DFT results

crystal & symmetry & system & theory & calculated E_g^dir [eV] & experiment \\
\hline
wurtzite aluminum nitride & - & - & SCAN & 4.846 & band gap 6.2 eV (2H, 300 K) \\
zinc-blende copper(I) chloride(110) surface & #216 & thickness t = 11.2 Å & r2SCAN meta-GGA & 1.889 & bulk CuCl (γ, F-43m): band gap 3.39 eV \\
α-quartz silica & - & - & HSE06+D3(BJ) & 7.990 & SiO2 (P42/mnm): optical gap 8.75 eV (single crystal, 290 K, optical absorption threshold) \\
ordered Sc0.5In0.5N(110) surface & #123 & thickness t = 9.2 Å & HSE03 & 1.211 & - \\